First-principles data

We ran AFQMC on the volume (with the RPA's size correction) on trigonal SrZn2P2 (P-3m1) and found that its bulk modulus K calculated with AFQMC is 73.6 GPa, its AFQMC atomic volume is 20.41 Å3/atom and its auxiliary-field quantum Monte Carlo correction to the volume is -0.3 %. When zinc-blende aluminum arsenide (F-43m) is calculated with AFQMC on the volume (with the RPA's size correction), the bulk modulus K calculated with AFQMC is 80.1 GPa, the AFQMC atomic volume is 22.92 Å3/atom and the auxiliary-field quantum Monte Carlo correction to the volume is 0.1 %. Experiment gives AlAs (F-43m) a bulk modulus of 74 GPa (zincblende) and a volume of 22.67 Å³/atom (diffraction).